{"formula": "antifluorite Na₂Se", "sg": "Fm3̄m", "case": "+1% [001] uniaxial strain", "experiment": "unstrained Na2Se (Fm-3m): volume = 26.31 Å³/atom (diffraction)", "xc": "PBE", "cell volume per atom [Å³ per atom]": 26.8}
{"formula": "WTiSe2Te2", "sg": "P3m1", "xc": "PBE+rVV10L", "calculated energy gap [eV]": 0.00}
{"formula": "Ti₂ZrSr₃O₉", "sg": "Cmmm", "case": "(001) plane strained biaxially by -1.5%", "xc": "LDA", "remark": "doubtful", "hole effective mass (harmonic mean over directions) [m₀]": 1.156}
{"formula": "LaCeSb₂Te₂", "sg": "P4mm", "case": "under uniaxial strain of -1.5% in the [100] direction, other dimensions fixed", "xc": "PBEsol", "net magnetic moment μ [μB/atom]": 0.10}